Calculated properties

At the DFT (r2SCAN) level, RhCu3 (space group Pm-3m) shows a closest Rh–Cu contact distance of 2.58 angstrom.
According to DFT (r2SCAN), Y<sub>6</sub>CuAl<sub>5</sub> (space group Cmmm, orthorhombic) has an unscreened free-carrier plasma energy ħω_p of 2.97 eV, a minimum unscreened ħω_p over polarizations of 2.81 eV, a lowest plasmon frequency of 13.41 eV, a solar absorptance of an opaque sample of 45 %, a T<sub>vis</sub> of a 10 nm film of 19 % and a width of the energy range where the principal components of Re ε differ in sign of 0.00 eV.
At the r2SCAN+rVV10 level, C<sub>12</sub>H<sub>16</sub>N<sub>2</sub>O<sub>4</sub> (space group P-1, triclinic) shows an E_above_hull of 272 meV atom⁻¹, a cohesive energy (E<sub>coh</sub>) of 4.65 eV atom⁻¹ and a density ρ of 1.45 g/cm³.
At the DFT (r2SCAN) level, CoRhS<sub>4</sub> (space group P2<sub>1</sub>/c, monoclinic) shows a K<sub>0</sub> of 125 GPa.
At the DFT (r2SCAN) level, Ba<sub>2</sub>Cu<sub>3</sub>GaSn<sub>4</sub> (space group P-4m2, tetragonal) shows a spectral position of the reflectivity minimum of 440 nm and a reflectivity at the bottom of the spectral dip of 48 %.
At the DFT (r2SCAN) level, Ti<sub>3</sub>InN (space group Cmcm, orthorhombic) shows a product of resistivity and electron mean free path along the least favourable axis of 27.2 ×10⁻¹⁶ Ω m².
According to DFT (r2SCAN), HfTa<sub>5</sub> (space group Cmmm, orthorhombic) has a plasma frequency ω<sub>p</sub> of 6.31 eV, a Fermi-surface rms average of v<sub>F</sub> of 4.70 ×10⁵ m/s, a resistivity–mean free path product (ρλ) of 6.20 ×10⁻¹⁶ Ω m², a ħω_p,min of 5.34 eV, an ω<sub>p</sub>,max of 7.42 eV and a resistivity × MFP along the best axis of 4.42 ×10⁻¹⁶ Ω m².
At the DFT (r2SCAN) level, FeNiPt2 (space group Cmmm) shows a closest Fe–Pt contact distance of 2.65 angstrom and a closest Ni–Pt contact distance of 2.65 angstrom.
At the r2SCAN+rVV10 level, CoVSe<sub>4</sub> (space group Cm, monoclinic) shows a cobalt 3d density of states at the Fermi energy per eV per cobalt atom of 0.063, a vanadium 3d density of states at the Fermi energy per eV per vanadium atom of 0.40 and a selenium 4p density of states at the Fermi energy per eV per selenium atom of 0.089.
According to hybrid DFT (HSE06), YOF (space group Pnma, orthorhombic) has a calculated E<sub>g</sub>^dir of 7.25 eV and a calculated band gap including spin-orbit coupling of 7.20 eV. In the lab, YOF (R-3m) shows a band gap of 7.2 eV (powder).
According to DFT (r2SCAN), Ca<sub>3</sub>SiN<sub>3</sub>H (space group C2/c, monoclinic) has a ⟨q<sub>Bader</sub>⟩(Ca) of 1.47 e, a ⟨q<sub>Bader</sub>⟩(Si) of 3.13 e, a ⟨q<sub>Bader</sub>⟩(N) of -2.25 e and a ⟨q<sub>Bader</sub>⟩(H) of -0.79 e.
At the r2SCAN+U+rVV10 level, CoClF<sub>2</sub> (space group P-1, triclinic) shows a CBM effective mass of 1.10 mₑ.
At the DFT (r2SCAN) level, Y<sub>3</sub>Mg<sub>3</sub>PtCuAg (space group P-6, hexagonal) shows an Y 4d electron count per atom (filled states) of 2.3, a band center ε_4d − E<sub>F</sub> of occupied Y states of -1.90 eV, a Pt 5d electron count per atom (filled states) of 9.0, a band center ε_5d − E<sub>F</sub> of occupied Pt states of -3.64 eV, a Cu 3d electron count per atom (filled states) of 9.8 and a band center ε_3d − E<sub>F</sub> of occupied Cu states of -3.11 eV.
At the DFT (r2SCAN) level, CoNiPt<sub>4</sub> (space group P4/mmm, tetragonal) shows a closest Ni–Pt contact distance of 2.60 angstrom and a closest Co–Pt contact distance of 2.63 angstrom.
According to DFT (r2SCAN), Cu2RhSe4 (space group P2/m) has a shear elastic modulus of 26.1 GPa, a Young's modulus (Y) of 70.4 GPa, a Poisson ratio (ν) of 0.35, a density ρ of 6.77 g/cm³, a bulk modulus B of 66.9 GPa and a universal elastic anisotropy index of 2.8.
At the r2SCAN+rVV10 level, CsNaPb<sub>2</sub>I<sub>6</sub> (space group R3, rhombohedral) shows a ⟨V<sub>Bader</sub>⟩(Cs) of 41.9 Å3, a ⟨V<sub>Bader</sub>⟩(Na) of 11.1 Å3, a ⟨V<sub>Bader</sub>⟩(Pb) of 27.0 Å3 and a ⟨V<sub>Bader</sub>⟩(I) of 55.7 Å3.